EAM (force field) run on hexagonal Mg2Ni (P6222), +1.5% biaxial strain in the (10-10) plane, other dimensions held finished: E_strain = 3.298 meV atom⁻¹, average in-plane stress (σ_xx + σ_yy)/2 (tensile > 0) = 1.747 GPa
r²SCAN run on Li2 Mn3 Ni1 O8 (#166), biaxially strained by +0.5% in the (0001) plane (remark: not the ground state; doubtful: it includes the strain energy of another functional's geometry) finished: E_strain = 2.339 meV atom⁻¹
GGA-PBE run on Ba2 O6 Ti1 Zr1 (#25), under 9 GPa finished: calculated E_g (direct) = 2.688 eV
optB88-vdW run on Ge1 Si1 (#187) finished: compression modulus = 72 GPa
GGA-PBEsol run on hexagonal sodium antimonide, biaxially strained by -0.8% in the (0001) plane finished: length of lattice vector a = 5.273 Å, cell length c = 9.470 Å, ρ = 2.778 g/cm3, average nearest-neighbour interatomic distance = 3.098 Å, shortest bond length from Sb to its first coordination sphere = 3.044 Å, maximum distance from Sb to its first-shell neighbors = 3.432 Å [expt.: unstrained Na3Sb (P63/mmc): a = 5.366 Å; unstrained Na3Sb (hexagonal, P63/mmc): density 2.67 g/cm³ (calculated from crystal structure)]
r²SCAN run on Co9 Nb1 Ta2 (#164), under uniaxial strain of +1.5% in the [11-20] direction finished: average lateral strain = -0.372 %
PBE+SOC run on Hg1 S2 Sn1, isolated sheet (remark: doubtful: it includes the strain energy of another functional's geometry) finished: formation enthalpy = -0.1 eV/atom
GGA-PBEsol run on Cd3 Se2 Te1 (#36), ε = -3.6% along [100], all other strain components zero finished: E_strain = 8.606 meV atom⁻¹, uniaxial tensile stress (negative in compression) = -2.594 GPa
PET-MAD-S 1.6 (machine-learned potential) run on Sn (Fm-3m) finished: energy relative to the β-Sn phase = 107.9 meV atom⁻¹
HSE06 run on Ge2 Te5 V2 (#164), same cell size and shape as Ge2Sb2Te5 finished: maximum local spin moment = 2.464 μ_B
r²SCAN run on Al1 As8 Ga7 (#6) finished: length of lattice vector a = 6.589 Å, cell parameter along the b axis = 7.992 Å, cell length c = 6.919 Å, ρ = 5.080 g/cm3, average nearest-neighbour interatomic distance = 2.451 Å, ∠(a, c) of the conventional cell = 90.00 °
PET-OMat-S (machine-learned potential) run on Ag2 Au1 In3 (#38) finished: formation enthalpy = 0.0 eV/atom
SevenNet-0 (machine-learned potential) run on TiMo (Pm-3m) (remark: without LO-TO splitting) finished: highest-frequency Γ mode without LO–TO splitting = 154 cm⁻¹
GGA-PBE run on Se5 Ta1 V1 (#107), under 3 GPa finished: volume per atom = 35 Å³/atom
GGA-PBE run on Fe1 Ir6 Pt1 (#123) finished: magnetization M = 0.3 Bohr magnetons per atom
PET-OMat-S (machine-learned potential) run on Ga2AsSb (P3m1) finished: volume per atom = 27 Å³/atom